{"formula": "Li₆EuAl₆", "sg": "C2/m", "xc": "PBE+U", "unit cell dimension a [Å]": 10.88, "b lattice parameter [Å]": 9.351, "unit cell dimension c [Å]": 5.266, "β (conventional cell) [degrees]": 118.6}
{"formula": "LiCuBi₂S₆", "sg": "R3", "xc": "GGA-PBEsol", "unit cell dimension a [Å]": 6.520, "unit cell dimension c [Å]": 17.12, "crystal density [g/cm^3]": 5.380, "mean nearest-neighbour distance [Å]": 2.439, "min. S–1NN distance [Å]": 2.361, "maximum first-shell bond length around sulfur [Å]": 2.788}
{"formula": "AuCrTe₂", "sg": "P3̄m1", "xc": "GGA-PBE", "unit cell dimension a [Å]": 4.322, "unit cell dimension c [Å]": 5.901, "crystal density [g/cm^3]": 8.770, "mean nearest-neighbour distance [Å]": 2.847, "min. Te–1NN distance [Å]": 2.812, "maximum first-shell bond length around tellurium [Å]": 2.993}
{"formula": "FeI2", "sg": "P-3m1", "observed": "a = 4.04, c = 6.74 Å (CdI2 type), density = 5.32 g/cm³", "xc": "rev-vdW-DF2", "unit cell dimension a [Å]": 3.959, "unit cell dimension c [Å]": 6.626, "crystal density [g/cm^3]": 5.716, "mean nearest-neighbour distance [Å]": 2.801, "min. I–1NN distance [Å]": 2.801, "maximum first-shell bond length around iodine [Å]": 2.801}
{"formula": "BaGa₂H₂", "sg": "P3̄m1", "case": "uniaxial strain ε = +3% along [0001]", "observed": "unstrained BaGa2H2 (P-3m1): a = 4.529, c = 4.899 Å", "xc": "r²SCAN", "unit cell dimension a [Å]": 4.495, "unit cell dimension c [Å]": 5.105, "crystal density [g/cm^3]": 5.182, "min. Ba–1NN distance [Å]": 2.691, "maximum first-shell bond length around barium [Å]": 2.691, "mean transverse normal strain [%]": -0.410}
{"formula": "ScBP₂", "sg": "Amm2", "case": "at 4 gigapascals", "xc": "GGA-PBEsol", "unit cell dimension a [Å]": 16.84, "b lattice parameter [Å]": 5.295, "unit cell dimension c [Å]": 5.283, "crystal density [g/cm^3]": 3.320, "mean nearest-neighbour distance [Å]": 2.027, "min. B–1NN distance [Å]": 1.826}
{"formula": "RbFePO₄", "sg": "P2₁", "xc": "PBE+U", "unit cell dimension a [Å]": 9.128, "b lattice parameter [Å]": 5.474, "unit cell dimension c [Å]": 9.135, "β (conventional cell) [degrees]": 91.10}
{"formula": "HfTa2Nb2C5", "sg": "Imm2", "xc": "GGA-PBE", "unit cell dimension a [Å]": 3.193, "b lattice parameter [Å]": 4.500, "unit cell dimension c [Å]": 15.96, "crystal density [g/cm^3]": 11.39, "mean nearest-neighbour distance [Å]": 2.242, "min. Hf–1NN distance [Å]": 2.250}
{"formula": "rutile TiO2", "sg": "P42/mnm", "case": "+1.2% biaxial strain in the (001) plane", "observed": "unstrained TiO2 (rutile, P42/mnm): a = 4.593, c = 2.961 Å, density = 4.25 g/cm³ (from X-ray cell)", "xc": "GGA-PBEsol", "unit cell dimension a [Å]": 4.649, "unit cell dimension c [Å]": 2.921, "crystal density [g/cm^3]": 4.201, "mean nearest-neighbour distance [Å]": 1.944, "min. Ti–1NN distance [Å]": 1.944, "maximum first-shell bond length around titanium [Å]": 2.005}
{"formula": "V₆Ni₆C", "sg": "Fd3̄m", "xc": "GGA-PBE", "unit cell dimension a [Å]": 10.64}
{"formula": "ordered GeS₀.₅Se₀.₅", "sg": "R3̄m", "xc": "GGA-PBEsol", "unit cell dimension a [Å]": 3.852, "unit cell dimension c [Å]": 18.84, "crystal density [g/cm^3]": 5.273, "mean nearest-neighbour distance [Å]": 2.703}
{"formula": "Sn₄C₉Si₃", "sg": "P3m1", "case": "biaxially strained by +1.6% in the (0001) plane", "xc": "rVV10", "unit cell dimension a [Å]": 3.039, "unit cell dimension c [Å]": 27.48, "crystal density [g/cm^3]": 5.040, "mean nearest-neighbour distance [Å]": 1.888, "min. Si–1NN distance [Å]": 1.862, "maximum first-shell bond length around silicon [Å]": 1.949}
{"formula": "ordered Sn₀.₅Si₀.₅O₂", "sg": "P2₁", "case": "at 2.5 gigapascals", "xc": "GGA-PBEsol", "unit cell dimension a [Å]": 4.113, "b lattice parameter [Å]": 4.119, "unit cell dimension c [Å]": 8.531, "crystal density [g/cm^3]": 4.844, "mean nearest-neighbour distance [Å]": 1.774, "min. Si–1NN distance [Å]": 1.636}
{"formula": "PtZnSeTe", "sg": "P4/mmm", "case": "uniaxial strain ε = -2.4% along [110]", "xc": "r²SCAN", "unit cell dimension a [Å]": 3.833, "unit cell dimension c [Å]": 5.463, "crystal density [g/cm^3]": 9.666, "mean nearest-neighbour distance [Å]": 2.667, "min. Zn–1NN distance [Å]": 2.667, "maximum first-shell bond length around zinc [Å]": 2.753}
{"formula": "LiAgTa₂O₆", "sg": "R3", "case": "biaxially strained by -3% in the (0001) plane", "xc": "GGA-PBE", "unit cell dimension a [Å]": 5.257, "unit cell dimension c [Å]": 14.31, "crystal density [g/cm^3]": 8.327, "mean nearest-neighbour distance [Å]": 1.990, "min. Ta–1NN distance [Å]": 1.938, "maximum first-shell bond length around tantalum [Å]": 2.067}
{"formula": "KSrMnO3", "sg": "Cmce", "xc": "PBE+U", "unit cell dimension a [Å]": 5.700, "b lattice parameter [Å]": 11.46, "unit cell dimension c [Å]": 12.37}
{"formula": "Mn₄Al₁₃Si₄", "sg": "F4̄3m", "xc": "GGA-PBE", "unit cell dimension a [Å]": 10.80}
{"formula": "WMo2S4Se2", "sg": "Cm", "case": "+0.75% uniaxial strain along [010]", "xc": "PBE+D3(BJ)", "unit cell dimension a [Å]": 12.39, "b lattice parameter [Å]": 3.222, "unit cell dimension c [Å]": 9.614, "crystal density [g/cm^3]": 6.718, "mean nearest-neighbour distance [Å]": 2.425, "min. Mo–1NN distance [Å]": 2.391}
{"formula": "ordered Sn₀.₂₅Ge₀.₇₅O₂", "sg": "C2/m", "xc": "LDA", "unit cell dimension a [Å]": 8.891, "b lattice parameter [Å]": 5.915, "unit cell dimension c [Å]": 4.485, "crystal density [g/cm^3]": 6.542, "mean nearest-neighbour distance [Å]": 1.895, "β (conventional cell) [degrees]": 90.70}
{"formula": "CdSnSb₂", "sg": "I4̄2d", "case": "biaxially strained by +1.5% in the (001) plane", "xc": "r²SCAN", "unit cell dimension a [Å]": 6.669, "unit cell dimension c [Å]": 12.75, "crystal density [g/cm^3]": 5.560, "mean nearest-neighbour distance [Å]": 2.845, "min. Cd–1NN distance [Å]": 2.845, "maximum first-shell bond length around cadmium [Å]": 2.845}
{"formula": "palladosilicide (palladium silicide)", "case": "at 5 gigapascals", "observed": "Pd2Si (Fe2P type (C22), P-62m) at ambient pressure: a = 6.497 Å (Pd-rich limit); Pd2Si (hexagonal, large cell, P-62m) at ambient pressure: density = 9.46 g/cm³", "xc": "GGA-PBEsol", "unit cell dimension a [Å]": 6.444, "unit cell dimension c [Å]": 3.390, "crystal density [g/cm^3]": 9.845, "mean nearest-neighbour distance [Å]": 2.445, "min. Si–1NN distance [Å]": 2.397, "maximum first-shell bond length around silicon [Å]": 2.608}
{"formula": "ScInN2", "sg": "Pmm2", "xc": "GGA-PBEsol", "unit cell dimension a [Å]": 3.238, "b lattice parameter [Å]": 4.586, "unit cell dimension c [Å]": 9.624, "crystal density [g/cm^3]": 6.547, "mean nearest-neighbour distance [Å]": 2.251}
{"formula": "MgHfOs2C4", "sg": "P4mm", "xc": "GGA-PBE", "unit cell dimension a [Å]": 3.648, "unit cell dimension c [Å]": 7.330, "crystal density [g/cm^3]": 10.75, "mean nearest-neighbour distance [Å]": 1.775}
{"formula": "ordered In₀.₂₅Ga₀.₇₅Te₀.₂₅Se₀.₇₅", "sg": "P3m1", "case": "biaxially strained by -1.6% in the (0001) plane", "xc": "PBE+D3(BJ)", "unit cell dimension a [Å]": 3.855, "unit cell dimension c [Å]": 16.46, "crystal density [g/cm^3]": 5.397, "mean nearest-neighbour distance [Å]": 2.545, "min. Se–1NN distance [Å]": 2.499, "maximum first-shell bond length around selenium [Å]": 2.624}